Q: What does PBE0 give for SrTiF₆ (space group Fm-3m, cubic)?
A: The atomic volume is 19.7 Å3/atom.

Task: estimate the r²SCAN+rVV10 result for KCr₂O₄ (space group Pmmn, orthorhombic).
Answer: atomic volume 13.0 Å3/atom

As measured, Eu2GeS4 (P21/m) has a volume of 24.56 Å³/atom (diffraction).
Q: What does r²SCAN+rVV10 give for Eu₂GeS₄ (space group P2₁, monoclinic)?
A: The atomic volume is 24.0 Å3/atom.

Q: What does HSEsol give for NaAl₂SbTe₂ (space group I-4m2, tetragonal)?
A: The atomic volume is 32.1 Å3/atom.

Task: estimate the GGA-PBE result for KCrOF₂ (space group P4/mmm, tetragonal).
Answer: atomic volume 13.2 Å3/atom

Measurements on Li2WO4 (C2/c) find a volume of 10.36 Å³/atom (diffraction).
Q: What does r²SCAN give for Li₂WO₄(IV)?
A: The atomic volume is 10.0 Å3/atom.

Measurements on KBH4 (P42/nmc) find a volume of 12.01 Å³/atom (diffraction).
Task: estimate the GGA-PBE result for KBH₄ (space group P6₃mc, hexagonal).
Answer: atomic volume 14.2 Å3/atom

Q: What does GGA-PBE give for ZrMnP (space group Pnma, orthorhombic)?
A: The atomic volume is 14.6 Å3/atom.

Q: What does r²SCAN give for BaCuFeS₃ (space group C2/m, monoclinic)?
A: The atomic volume is 22.2 Å3/atom.

Q: What does r²SCAN+rVV10 give for VPtAl (space group F-43m, cubic)?
A: The atomic volume is 16.6 Å3/atom.

Task: estimate the r²SCAN result for Cu₂MgNi₂O₅ (space group C2/m, monoclinic).
Answer: atomic volume 9.5 Å3/atom

Task: estimate the r²SCAN+U result for KTiF₃ (space group C2/m, monoclinic).
Answer: atomic volume 14.8 Å3/atom

Q: What does r²SCAN+rVV10 give for KCrO2(AsO4) (space group P-1)?
A: The atomic volume is 13.0 Å3/atom.

Task: estimate the GGA-PBEsol result for Mo₃O₇ (space group I-4m2, tetragonal).
Answer: atomic volume 12.1 Å3/atom

Task: estimate the r²SCAN result for Al₂Si₂O₇ (space group P-1, triclinic) (no spin).
Answer: atomic volume 10.4 Å3/atom

Measurements on V2MoO8 (Cmm2) find a volume of 13.18 Å³/atom (diffraction).
Q: What does r²SCAN give for V₂MoO₈ (space group Cm, monoclinic)?
A: The atomic volume is 13.3 Å3/atom.

Q: What does GGA-PBE give for Sr₂NiIrO₆ (space group P2₁/c, monoclinic)?
A: The atomic volume is 12.4 Å3/atom.

Task: estimate the r²SCAN result for CaPt2Ge2 (space group P4/nmm).
Answer: atomic volume 18.7 Å3/atom

Q: What does r²SCAN give for HfZrAuZn (space group P4/nmm, tetragonal)?
A: The atomic volume is 19.3 Å3/atom.

Task: estimate the r²SCAN+U result for LiNiO2 (space group Pna21).
Answer: atomic volume 10.6 Å3/atom

Task: estimate the HSE result for RbSbF6 (space group Fm-3m).
Answer: atomic volume 26.3 Å3/atom

Q: What does GGA-PBE give for NpZn₂ (space group P6/mmm, hexagonal)?
A: The atomic volume is 18.4 Å3/atom.

Task: estimate the GGA-PBE result for LiDy₃Rh₃ (space group R-3, rhombohedral).
Answer: atomic volume 19.6 Å3/atom

Task: estimate the GGA-PBE result for Cs2As3 (space group Fmmm).
Answer: atomic volume 42.0 Å3/atom

Experimentally, PaO (Fm-3m) has a volume of 14.91 Å³/atom (diffraction).
Task: estimate the r²SCAN result for PaO (space group Fm-3m) (no spin).
Answer: atomic volume 14.9 Å3/atom

Task: estimate the GGA-PBE result for GaCrS₃ (space group Fddd, orthorhombic).
Answer: atomic volume 18.9 Å3/atom

Q: What does r²SCAN give for C14 ZrAl₂ (space group P6₃/mmc, hexagonal)?
A: The atomic volume is 17.6 Å3/atom.

Task: estimate the HSE result for Cu2MgO2 (space group P41212).
Answer: atomic volume 12.3 Å3/atom

Task: estimate the r²SCAN+rVV10 result for IF₇ (space group Aea2, orthorhombic).
Answer: atomic volume 13.8 Å3/atom

Task: estimate the r²SCAN+rVV10 result for Sr3Tc2O5(OH)4 (space group C2).
Answer: atomic volume 10.7 Å3/atom

Task: estimate the GGA-PBE result for DyMg4 (space group P21/m) (no spin).
Answer: atomic volume 24.4 Å3/atom

Q: What does r²SCAN give for Mg₃Cr₂N₆ (space group P1, triclinic)?
A: The atomic volume is 13.0 Å3/atom.